- Ga3Al2P4Sb (R3m, No. 160), (11-20) plane strained biaxially by -1.5%: DFT-r2SCAN strain normal to the (11-20) plane 0.901 %
- Mo4HfSiN2 (P-6m2): HSE12s calculated band gap 0.00 eV
- NbMoWReSe8 (Pmm2, No. 25): SCAN (remark: doubtful: it includes the strain energy of another functional's geometry) formation energy -0.56 eV per atom
- Mg2CdI6 (magnesium cadmium iodide) (C2/m, No. 12): MACE-MPA-0+D3(BJ) (machine-learned potential) bulk modulus 16 GPa
- Hf4Ag3PdCu4 intermetallic (Amm2, No. 38): DFT-HSE06 (remark: doubtful: it includes the strain energy of another functional's geometry) energy relative to the I4mm order -0.533 meV/atom
- 2H-LiTaS2, -0.5% axial strain in the [1-100] direction: DFT-r2SCAN calculated smallest direct gap 1.765 eV
- Mn7Cr (I4/mmm): MACE-MPA-0 (machine-learned potential) lowest optical phonon at the zone centre (negative if imaginary) 118.8 cm⁻¹
- NiMo7 intermetallic (P4/mmm, No. 123): MACE-MPA-0 (machine-learned potential) elastic constant C44 77.20 GPa, Poisson's ratio (Hill average) 0.367, longitudinal speed of sound in a polycrystal 6.052 km/s, transverse speed of sound in a polycrystal 2.772 km/s, elastic Debye temperature 375.7 K
- beta-NbPt3, (010) plane strained biaxially by -1.2%: DFT-r2SCAN lattice constant a 4.839 Å, lattice constant b 5.629 Å, lattice constant c 9.235 Å, density 18.22 g/cm³, mean distance to the nearest neighbour 2.739 Å, shortest distance from Pt to its first shell of neighbours 2.708 Å [lab value: NbPt3 (P21/m): b = 5.537 Å (on the paper's own axes)]
- Sn2Ge5Te7 (R-3m, No. 166): DFT-r2SCAN volume 28.2 Å³ per atom
- Mg2Cd5STe6 (Cm), -2% uniaxial strain along [010]: DFT-r2SCAN hole mass (harmonic mean over directions) 0.433 m_e, energy relative to the unstrained cell 1.854 meV/atom, uniaxial stress, positive in tension -0.842 GPa
- HfSnSi4CGe5 (R3, No. 146): DFT (LDA) (remark: doubtful: it includes the strain energy of another functional's geometry) formation energy 0.31 eV per atom